Simulation summary

Within r²SCAN+SOC, PtPd2 in Cmcm (-4.5% uniaxial strain along [001]) is found to have a volume of 15.0 Å³/atom.
Within r²SCAN+D3(BJ)-ATM, MgBe2ZnS4 in #111 is found to have a volume of 17.4 Å³/atom.
Sn2PbGeSe2Te2 in Pm (-1.6% biaxial strain in the (001) plane) was studied in rVV10, where its volume equals 30.3 Å³/atom.
Within DFT-PBEsol, LaZnSi in P-6m2 is found to have a volume of 21.8 Å³/atom.
BiS2 in C2/m was studied in r²SCAN+D3(BJ), where its volume equals 24.0 Å³/atom.
Within DFT-PBEsol, ScY2AlN4 in #10 is found to have a volume of 12.1 Å³/atom.
Within vdW-DF-cx, PoGa2S4 in I4/m is found to have a volume of 22.9 Å³/atom.
Within DFT-r2SCAN, La2CuO2 in #139 is found to have a volume of 21.3 Å³/atom.
Within PET-OMat-S (machine-learned potential), chalcopyrite zinc germanium arsenide in #122 is found to have a volume of 23.6 Å³/atom. Experimentally, it has a volume of 22.40 Å³/atom (diffraction).
Within DFT-r2SCAN, Na2InAlSe2S2 in #5 is found to have a volume of 26.2 Å³/atom.
Within DFT-PBEsol, Ru2GeSb in #26 is found to have a volume of 16.3 Å³/atom.
Within DFT-r2SCAN, RhPt3 in #221 is found to have a volume of 14.9 Å³/atom.
Within SG4, CsRb2Bi in #225 is found to have a volume of 45.8 Å³/atom.
Within DFT (LDA), LiHfPtGa in #216 is found to have a volume of 14.6 Å³/atom.
Within rVV10, Mo3ZrSe8 in #164 is found to have a volume of 22.3 Å³/atom.
Within r²SCAN+D4, rock-salt indium phosphide in #225 is found to have a volume of 20.5 Å³/atom. Measurements on InP (F-43m) find a volume of 25.27 Å³/atom (diffraction).
Cs2MgH4 in I4/mmm (+2.4% biaxial strain in the (100) plane) was studied in PBEsol+D3, where its volume equals 18.9 Å³/atom. Experimentally, unstrained Cs2MgH4 (Pnma) has a volume of 23.59 Å³/atom (diffraction).
Within DFT-r2SCAN, chalcopyrite AgAlSe2 in I-42d is found to have a volume of 24.6 Å³/atom. Experiment gives it a volume of 23.83 Å³/atom (diffraction).
ZnInAsSe in R3m (-0.5% biaxial strain in the (0001) plane) was studied in MACE-MPA-0 (machine-learned potential), where its volume equals 26.7 Å³/atom.
Within DFT-HSE06, InAl5P6 in #156 is found to have a volume of 21.3 Å³/atom.
B2NP in #26 ((001) biaxial strain, ε = +3.6%) was studied in GFN1-xTB (tight binding), where its volume equals 9.4 Å³/atom.
Within GAM, Ba2SrMg2Sb4 in #12 is found to have a volume of 35.9 Å³/atom.
Within PET-OMAD-S (machine-learned potential), GaAlSb2 in R3m is found to have a volume of 29.2 Å³/atom.
Within DFT-r2SCAN, Y2Ir3Cu in #166 is found to have a volume of 17.4 Å³/atom.
Within DFT-PBEsol, TaMo6 in #166 ((0001) biaxial strain, ε = -1%) is found to have a volume of 15.5 Å³/atom.
Within r²SCAN+D3(BJ), GaAlAs2 in P3m1 (+1% biaxial strain in the (0001) plane) is found to have a volume of 22.9 Å³/atom.
Within DFT (LDA), In2Al2PAs3 in #8 is found to have a volume of 24.1 Å³/atom.
Within EAM (force field), Ti2Ag in I4/mmm (-1% uniaxial strain along [001]) is found to have a volume of 17.9 Å³/atom.
Within rev-vdW-DF2, TaNbTiSnS8 in #2 is found to have a volume of 20.9 Å³/atom.
Within DFT-r2SCAN, HfTiGe4 in #38 ((001) biaxial strain, ε = -1.2%) is found to have a volume of 16.7 Å³/atom.
Within SevenNet-l3i5 (machine-learned potential), Ba2MoZnN in #123 is found to have a volume of 25.2 Å³/atom.
Y5Ge in #12 was studied in HSEsol, where its volume equals 30.7 Å³/atom.